Calculated properties

1. Li2Rb2AsBr (space group R3m): PET-MAD-S 1.6 (machine-learned potential) lowest optical-branch frequency at the BZ center (negative for an imaginary mode) -39.74 cm^-1
2. hexagonal MgB2, +4.5% [1-100] uniaxial strain, lateral dimensions fixed: PET-OMAD-S (machine-learned potential) lowest optical-branch frequency at the BZ center (negative for an imaginary mode) 310.5 cm^-1
3. SnHfO4 (space group Cmmm), uniaxial strain ε = -0.5% along [001]: PET-OMat-S (machine-learned potential) lowest optical-branch frequency at the BZ center (negative for an imaginary mode) 58.34 cm^-1
4. PSe2F (space group Amm2): PET-MAD-S 1.6 (machine-learned potential) lowest optical-branch frequency at the BZ center (negative for an imaginary mode) -482.3 cm^-1
5. PbSrZr2O6 (space group Amm2): MACE-MPA-0 (machine-learned potential) lowest optical-branch frequency at the BZ center (negative for an imaginary mode) -48.67 cm^-1
6. CoCuMn2Ge2 (space group P-6m2): MACE-MPA-0 (machine-learned potential) lowest optical-branch frequency at the BZ center (negative for an imaginary mode) 33.15 cm^-1
7. ordered In0.5Sc0.5N (space group P3m1), uniaxial strain ε = -1% along [1-100]: DFT (PBEsol) lowest optical-branch frequency at the BZ center (negative for an imaginary mode) 119.1 cm^-1, average high-frequency dielectric constant 6.921
8. cubic perovskite SrTaO3 (space group Pm-3m): DFT (PBE) lowest optical-branch frequency at the BZ center (negative for an imaginary mode) 84.02 cm^-1
9. PtSrAs (space group P63/mmc), -3.6% [1-100] uniaxial strain, lateral dimensions fixed: DFT (PBE) lowest optical-branch frequency at the BZ center (negative for an imaginary mode) 49.49 cm^-1
10. GaSc2N3 (space group Immm), uniaxial strain ε = +2.4% along [100]: DFT (PBEsol) lowest optical-branch frequency at the BZ center (negative for an imaginary mode) 113.7 cm^-1
11. 1T-SnSe2 (space group P-3m1), uniaxial strain ε = +2% along [1-100]: PET-MAD-S 1.6+D3(BJ) (machine-learned potential) lowest optical-branch frequency at the BZ center (negative for an imaginary mode) 115.7 cm^-1
12. Ag2LiSb (space group Fm-3m): PBE+D3 lowest optical-branch frequency at the BZ center (negative for an imaginary mode) 83.10 cm^-1
13. AlTi (space group P-6m2), under biaxial strain of +2% in the (0001) plane, other dimensions fixed: DFT (PBE) lowest optical-branch frequency at the BZ center (negative for an imaginary mode) 175.1 cm^-1
14. Mn2CoAgSb2 (space group R3m): MACE-MPA-0 (machine-learned potential) lowest optical-branch frequency at the BZ center (negative for an imaginary mode) 64.17 cm^-1
15. AlInZn2O5 (space group P63/mmc), +1% biaxial strain parallel to (0001): r2SCAN meta-GGA lowest optical-branch frequency at the BZ center (negative for an imaginary mode) 32.30 cm^-1, average high-frequency dielectric constant 3.813, mean long-wavelength refractive index 1.953, signed birefringence (nε − nω) -0.037
16. SnHf3 (space group Fm-3m): DFT (PBE) lowest optical-branch frequency at the BZ center (negative for an imaginary mode) 84.74 cm^-1
17. α-MoSi2: DFT (PBE) lowest optical-branch frequency at the BZ center (negative for an imaginary mode) 267.0 cm^-1
18. trigonal Se (space group P3121): r²SCAN+D3(BJ) lowest optical-branch frequency at the BZ center (negative for an imaginary mode) 106.5 cm^-1
19. α-Si3N4: r²SCAN+D3(BJ)-ATM lowest optical-branch frequency at the BZ center (negative for an imaginary mode) 202.6 cm^-1, average high-frequency dielectric constant 4.010 [measured: Si3N4 (P63/m): electronic permittivity 4]
20. InSc2YN4 (space group P4mm): r2SCAN meta-GGA lowest optical-branch frequency at the BZ center (negative for an imaginary mode) 113.2 cm^-1
21. ZnCoO2 (space group P3m1): PET-OMat-S (machine-learned potential) (remark: not the ground state) lowest optical-branch frequency at the BZ center (negative for an imaginary mode) 89.03 cm^-1
22. PdCs2F6 (space group Fm-3m): r2SCAN meta-GGA lowest optical-branch frequency at the BZ center (negative for an imaginary mode) 64.83 cm^-1
23. ordered Ti0.5Hf0.5O2 (space group Pnc2), lattice parameters set to SnHfO4 values: DFT (PBEsol) lowest optical-branch frequency at the BZ center (negative for an imaginary mode) 92.10 cm^-1, average high-frequency dielectric constant 5.828, mean long-wavelength refractive index 2.414 [measured: Ti0.5Hf0.5O2 (orthorhombic, Pbcn): refractive index 2.08 (film, at 550 nm, as deposited, XPS Hf:Ti 0.48:0.52)]
24. wurtzite InSb (space group P63mc), -1% biaxial strain in the (0001) plane: DFT-LDA lowest optical-branch frequency at the BZ center (negative for an imaginary mode) 30.09 cm^-1